{"compound": "1T-CrTe2", "space_group": "P-3m1", "method": "HSEsol", "remark": "in its own antiferromagnetic order", "net spin moment [Bohr magnetons per atom]": 0.00, "observed": "saturation moment per atom = 0.7 μB (magnetisation)"}
{"compound": "Na2MnGe2Se6", "space_group": "I4/mcm", "method": "SCAN", "remark": "in its own antiferromagnetic order", "net spin moment [Bohr magnetons per atom]": 0.00}
{"compound": "tetragonal CeCu₂Si₂", "space_group": "#139", "method": "AM05", "net spin moment [Bohr magnetons per atom]": 0.00}
{"compound": "hcp lutecium", "method": "hybrid DFT (HSE06)", "net spin moment [Bohr magnetons per atom]": 0.63}
{"compound": "A15 triniobium germanide", "space_group": "#223", "method": "hybrid DFT (HSE06)", "net spin moment [Bohr magnetons per atom]": 0.18}
{"compound": "orthorhombic gadolinium monosilicide", "space_group": "#62", "method": "LAK", "remark": "in its own antiferromagnetic order", "net spin moment [Bohr magnetons per atom]": 0.00, "observed": "saturation moment per atom = 3.65 μB (single crystal, in a saturating field, 4.2 K, pulsed-field magnetization up to 40 T)"}
{"compound": "A-type dicerium trioxide", "method": "revTPSS", "net spin moment [Bohr magnetons per atom]": 0.40}
{"compound": "θ-Fe₄Al₁₃", "space_group": "#12", "method": "MS2", "net spin moment [Bohr magnetons per atom]": 0.07}
{"compound": "orthorhombic EuCdGeS₄", "space_group": "#40", "method": "rev-vdW-DF2", "remark": "in its own antiferromagnetic order", "net spin moment [Bohr magnetons per atom]": 0.00}
{"compound": "orthorhombic potassium monoferrite", "space_group": "#61", "method": "r2SCAN0", "remark": "in its own antiferromagnetic order", "net spin moment [Bohr magnetons per atom]": 0.00}
{"compound": "bcc elemental tantalum", "method": "r2SCAN+D3", "net spin moment [Bohr magnetons per atom]": 0.00}
{"compound": "rhombohedral titanous fluoride", "method": "B3LYP", "net spin moment [Bohr magnetons per atom]": 0.25}